Simulation summary

r2SCAN meta-GGA run on LuAP (LuAlO3) (No. 194) finished: formation energy from the elements = -3.53 eV atom⁻¹
r2SCAN meta-GGA run on delta′-dititanium nitride finished: formation energy from the elements = -1.44 eV atom⁻¹ [expt.: Ti2N (P42/mnm): formation enthalpy = -1.373 eV/atom (handbook value quoted as experimental)]
r2SCAN meta-GGA run on SrLa2Ni9In6 (No. 191) finished: formation energy from the elements = -0.28 eV atom⁻¹
r2SCAN meta-GGA run on HfFe7Co16Sn7P (No. 216) finished: formation energy from the elements = -0.10 eV atom⁻¹
r2SCAN meta-GGA run on IrSiP (No. 31) finished: formation energy from the elements = -0.64 eV atom⁻¹
r2SCAN+rVV10 run on K3Ir9In3Sn8 (P-6m2) finished: formation energy from the elements = -0.19 eV atom⁻¹
r2SCAN+rVV10 run on La6SnTe7 (No. 2) finished: formation energy from the elements = -1.68 eV atom⁻¹
r2SCAN+rVV10 run on CuSbAs2 (No. 122) finished: formation energy from the elements = 0.06 eV atom⁻¹
r2SCAN+rVV10 run on Ba3SiO (No. 63) finished: formation energy from the elements = -1.35 eV atom⁻¹
r2SCAN meta-GGA run on Na2Y14IrO14I19 (No. 2) finished: formation energy from the elements = -2.60 eV atom⁻¹
r2SCAN+rVV10 run on HgIn2SnS6 (No. 141) finished: formation energy from the elements = -0.59 eV atom⁻¹
r2SCAN meta-GGA run on ZrTiB4 (No. 191) finished: formation energy from the elements = -1.07 eV atom⁻¹
r2SCAN meta-GGA run on Li2CaRuSi (No. 129) finished: formation energy from the elements = -0.39 eV atom⁻¹
r2SCAN+rVV10 run on HfSb (P63/mmc) finished: formation energy from the elements = -0.60 eV atom⁻¹
r2SCAN meta-GGA run on Ta19Pt3Zn8 (No. 8) finished: formation energy from the elements = -0.17 eV atom⁻¹
HSE06 hybrid DFT run on CdZn(NH2)F3 (No. 36) finished: formation energy from the elements = -1.49 eV atom⁻¹